DFT results

Ba5Nb4O15 (P-3m1) (temperature: 300) was studied in HSE06, where its lattice thermal conductivity along c at 300 K by the Boltzmann equation in HSE06 equals 1.55 W/(m K).
Within HSE06, PbGa2O4 (Ama2) (temperature: 300) is found to have a lattice thermal conductivity along c at 300 K by the Boltzmann equation in HSE06 of 0.85 W/(m K).
Within HSE06, ordered Mg0.25Hg0.75Te (P-43m) (temperature: 300) is found to have a lattice thermal conductivity along c at 300 K by the Boltzmann equation in HSE06 of 1.15 W/(m K).
Within HSE06, rock-salt MgS (Fm-3m) (temperature: 300) is found to have a lattice thermal conductivity along c at 300 K by the Boltzmann equation in HSE06 of 15.74 W/(m K).
Within HSE06, GaAl2N3 (Cmc21) (temperature: 300) is found to have a lattice thermal conductivity along c at 300 K by the Boltzmann equation in HSE06 of 119.36 W/(m K).
Within HSE06, InSiO3 (P-31m) (temperature: 300) is found to have a lattice thermal conductivity along c at 300 K by the Boltzmann equation in HSE06 of 20.09 W/(m K).
Within HSE06, Zn2Ge3O8 (P4332) (temperature: 300) is found to have a lattice thermal conductivity along c at 300 K by the Boltzmann equation in HSE06 of 11.87 W/(m K).
Within HSE06, CeCdV2O8 (I-4m2) (temperature: 300) is found to have a lattice thermal conductivity along c at 300 K by the Boltzmann equation in HSE06 of 3.00 W/(m K).
Within HSE06, zircon-type hafnium silicate (temperature: 300) is found to have a lattice thermal conductivity along c at 300 K by the Boltzmann equation in HSE06 of 22.22 W/(m K). When it is measured, the thermal conductivity is 11 W/(m K) (polycrystal, 295 K).
Within HSE06+D3, HgO2 (Pbca) (temperature: 300) is found to have a lattice thermal conductivity along c at 300 K by the Boltzmann equation in HSE06 of 2.36 W/(m K).
Sr2La2O5 (Cmce) (temperature: 300) was studied in HSE06, where its lattice thermal conductivity along c at 300 K by the Boltzmann equation in HSE06 equals 2.05 W/(m K).
ordered Mg0.5Cd0.5Te (P-4m2) (temperature: 300) was studied in HSE06, where its lattice thermal conductivity along c at 300 K by the Boltzmann equation in HSE06 equals 5.72 W/(m K).
Within HSE06, HgBeTe2 (I-42d) (temperature: 300) is found to have a lattice thermal conductivity along c at 300 K by the Boltzmann equation in HSE06 of 2.17 W/(m K).
MgCdZn2S4 (I-42m) (temperature: 300) was studied in HSE06, where its lattice thermal conductivity along c at 300 K by the Boltzmann equation in HSE06 equals 11.52 W/(m K).
ErBiO3 (R3c) (temperature: 300) was studied in HSE06, where its lattice thermal conductivity along c at 300 K by the Boltzmann equation in HSE06 equals 4.40 W/(m K).
yttrium(III) telluride (Fddd) (temperature: 300) was studied in HSE06, where its lattice thermal conductivity along c at 300 K by the Boltzmann equation in HSE06 equals 2.42 W/(m K).
Cu2CdSnSe3S (Cm) (temperature: 300) was studied in HSE06, where its lattice thermal conductivity along c at 300 K by the Boltzmann equation in HSE06 equals 5.02 W/(m K).
Within HSE06, Sr6ScGa(BO3)6 (R-3) (temperature: 300) is found to have a lattice thermal conductivity along c at 300 K by the Boltzmann equation in HSE06 of 2.54 W/(m K).
Within HSE06, Mg3WN4 (Pmn21) (temperature: 300) is found to have a lattice thermal conductivity along c at 300 K by the Boltzmann equation in HSE06 of 39.21 W/(m K).
NaP4N7 (C2/c) (temperature: 300) was studied in HSE06, where its lattice thermal conductivity along c at 300 K by the Boltzmann equation in HSE06 equals 28.74 W/(m K).
beta-gallium oxyhydroxide (temperature: 300) was studied in HSE06, where its lattice thermal conductivity along c at 300 K by the Boltzmann equation in HSE06 equals 8.67 W/(m K).
Within HSE06, rocksalt strontium oxide (temperature: 300) is found to have a lattice thermal conductivity along c at 300 K by the Boltzmann equation in HSE06 of 11.65 W/(m K). When SrO (Fm-3m) is measured, the thermal conductivity is 10 W/(m K) (ceramic, 298 K).
ordered Mg0.5Cd0.25Zn0.25O (Pmn21) (temperature: 300) was studied in HSE06, where its lattice thermal conductivity along c at 300 K by the Boltzmann equation in HSE06 equals 16.91 W/(m K).
Within HSE06, MgCdO2 (R-3m) (temperature: 300) is found to have a lattice thermal conductivity along c at 300 K by the Boltzmann equation in HSE06 of 7.42 W/(m K).
lithium calcium germanate (I-42m) (temperature: 300) was studied in HSE06, where its lattice thermal conductivity along c at 300 K by the Boltzmann equation in HSE06 equals 4.65 W/(m K).
Ga4GeSb2Te (I-42m) (temperature: 300, grain: 2) was studied in HSE06, where its lattice thermal conductivity along c at 300 K by the Boltzmann equation in HSE06 equals 12.04 W/(m K).
stannite-type Cu2ZnSiTe4 (temperature: 300) was studied in HSE06, where its lattice thermal conductivity along c at 300 K by the Boltzmann equation in HSE06 equals 6.09 W/(m K).
Within HSE06, ZrSnO4 (Cmmm) (temperature: 300) is found to have a lattice thermal conductivity along c at 300 K by the Boltzmann equation in HSE06 of 40.31 W/(m K).
Within HSE06, chalcopyrite Ga0.5Al0.5As (temperature: 300, grain: 20) is found to have a lattice thermal conductivity along c at 300 K by the Boltzmann equation in HSE06 of 39.15 W/(m K). Experimentally, Ga0.5Al0.5As (alloy, F-43m) has a thermal conductivity of 11 W/(m K) (alloy).
Within HSE06, LiTa3O8 (P21/c) (temperature: 300) is found to have a lattice thermal conductivity along c at 300 K by the Boltzmann equation in HSE06 of 2.67 W/(m K).
Within HSE06, Ba2Sc2O5 (Ima2) (temperature: 300) is found to have a lattice thermal conductivity along c at 300 K by the Boltzmann equation in HSE06 of 3.44 W/(m K).
Within HSE06, KSnAs (P63mc) (temperature: 300) is found to have a lattice thermal conductivity along c at 300 K by the Boltzmann equation in HSE06 of 1.62 W/(m K).